First-principles data

- monoclinic CdHgSe2 (Cm), (010) surface, 6.5-Å-thick slab: HSE06 theoretical smallest direct gap 1.802 eV
- orthorhombic YTiNO2 (I2_12_12_1), neutral titanium monovacancy, supercell of 40 atoms: GW (G0W0 from HSE06) theoretical gap between filled and empty levels 1.827 eV
- trigonal La3Co2In4 (P3), neutral indium-on-cobalt antisite (9-fold site), supercell of 27 atoms: HSE06 density of states within about 0.4 eV of the Fermi level 0.530 states/eV per atom
- Nb2WCrC2 (P4mm), (110) surface, 8.9 Å film: r²SCAN density of states within about 0.2 eV of the Fermi level 0.616 states/eV per atom
- monoclinic Sc6Te3SeS2 (C2/m), neutral scandium-on-tellurium antisite (site 2 of 2), pure-element reservoirs, 36-atom supercell: PET-OMat-S (machine-learned potential) formation energy 4.28 eV
- Nb3B4 (C2/m), Cl substituting for B (9-fold site), 1 in 20: r²SCAN lattice constant a 4.584 Å, lattice constant b 14.39 Å, lattice constant c 3.176 Å, mean distance from the doped site to its 2 nearest neighbours 2.280 Å, change in volume per atom 3.228 %
- orthorhombic CsYHgSe3 (Cmcm): PBEsol theoretical band gap 1.42 eV [experiment: band gap = 2.54 eV (single crystal, (001) face, single-crystal optical absorption)]
- monoclinic CoCr2Te4 (C2/m): LDA net magnetic moment 1.04 μB per atom
- monoclinic CdHg2S3 (Cc): HSE06 theoretical widest gap near the Fermi level 0.923 eV, theoretical gap between filled and empty levels 0.923 eV
- tetragonal Mo8Rh4AlNi3 (I4/mmm): PBEsol density of states within about 0.4 eV of the Fermi level 0.868 states/eV per atom, shear modulus (Hill average) 111.3 GPa, Young's modulus (Hill average) 292.5 GPa, highest zone-centre vibration of the computed cell 404.0 cm⁻¹, energy of mixing from Mo2RhAl and Mo2RhNi in the P4/mmm structure 11.05 meV/atom, Poisson's ratio (Hill average) 0.314
- cubic Fe11Ge5 (Pm-3m), neutral iron-on-germanium antisite (site 2 of 3), supercell of 32 atoms: r2SCAN+rVV10 density of states within about 0.4 eV of the Fermi level 0.802 states/eV per atom, spin polarisation near the Fermi level -52.35 %, net spin moment of the cell 55.73 μB, largest spin moment on one atom 3.041 μB
- rhombohedral SnGe3Te4 (R3m), neutral germanium-on-tin antisite, pure-element reservoirs, 32-atom supercell: WC (remark: doubtful: it includes the strain energy of another functional's geometry) formation energy 0.32 eV
- Ti4SnSiN2 (P-6m2), Cl substituting for N, 1 in 8: MACE-MPA-0 (machine-learned potential) substitution energy 3.99 eV
- monoclinic SbNbSe4 (C2/m), isolated sheet, 1L: LDA work function 5.55 eV
- Hf3AuN (R-3m), C substituting for N, 1 in 7: PBEsol substitution energy 1.89 eV
- trigonal Ag2HfCl6 (P-31m), isolated sheet, N = 2 layers: r2SCAN+rVV10 ionization potential 7.05 eV
- GaSb, tantalum at the gallium position, 6.25% Ta doping: HSE06 net spin moment of the cell 2 μB, largest spin moment on one atom 1.277 μB
- tetragonal ScTiNi4Al2 (P4/mmm), cadmium at the aluminum position (14-fold site), 1 out of 8: r²SCAN density of states within about 0.4 eV of the Fermi level 0.642 states/eV per atom
- tetragonal Ir2NiO6 (P4_2/mnm), (001) surface, 9.2-Å-thick slab: PBEsol mean distance to the nearest neighbour 1.876 Å, distance between the film's outermost nuclei 7.926 Å, shortest distance between two atoms 1.821 Å
- orthorhombic FrRb4H5 (Immm), (100) surface, 4.2-Å-thick slab: HISS theoretical smallest direct gap 3.641 eV
- tetragonal BaGa3Al4 (P4/mmm): LDA (remark: doubtful) density of states within about 0.4 eV of the Fermi level 0.272 states/eV per atom
- tetragonal K2PtH4 (P4_2/mnm), (100) surface, 5.6-Å-thick slab: MS2 electron affinity 1.36 eV
- ε-Mn4N, hydrogen at the nitrogen position, 1 out of 7: r²SCAN (remark: doubtful: two programs disagree under PBEsol) net spin moment of the cell 99.07 μB, largest spin moment on one atom 3.981 μB
- tetragonal Nb2PtSi2 (P4/mbm), neutral silicon monovacancy, pure-element reservoirs, 30-atom supercell: PBEsol formation energy 2.00 eV
- cubic V3P (Pm-3n), neutral oxygen at an interstitial site, supercell of 32 atoms: r²SCAN (remark: doubtful: the average over energy may be far from the value at the Fermi level itself, and can even change the other way) density of states within about 0.4 eV of the Fermi level 0.567 states/eV per atom
- Li2MoOF5 (Cm), neutral F vacancy (site 2 of 3), 27-atom cell: r²SCAN mean outward shift of the defect site's first shell of neighbours 0.177 Å, largest shift of a host atom 0.244 Å
- tetragonal LiSr4Ta2NbO12 (I4/mmm): r²SCAN formation energy -3.19 eV per atom
- cubic MnFe15 (Pm-3m), neutral iron monovacancy (site 2 of 4), supercell of 32 atoms: MS-B86bl density of states within about 0.4 eV of the Fermi level 1.034 states/eV per atom, spin polarisation near the Fermi level -2.94 %, net spin moment of the cell 75.65 μB, largest spin moment on one atom 2.788 μB
- InGaAsSb (P1), neutral As vacancy (next to 3 Ga and 1 In), 32-atom cell: r²SCAN largest shift of a host atom 2.646 Å
- tetragonal Ni6SnTeSe (I4mm): BEEF-vdW (remark: doubtful: it includes the strain energy of another functional's geometry) formation energy -0.19 eV per atom
- rhombohedral BaPdInGa (R3m), (11-20) surface, 6.7-Å-thick slab: r²SCAN mean distance to the nearest neighbour 2.780 Å, distance between the film's outermost nuclei 5.207 Å, shortest distance between two atoms 2.528 Å
- monoclinic In3GaSe2S2 (Cm): rev-vdW-DF2 (remark: doubtful) mean electron effective mass 0.24 electron masses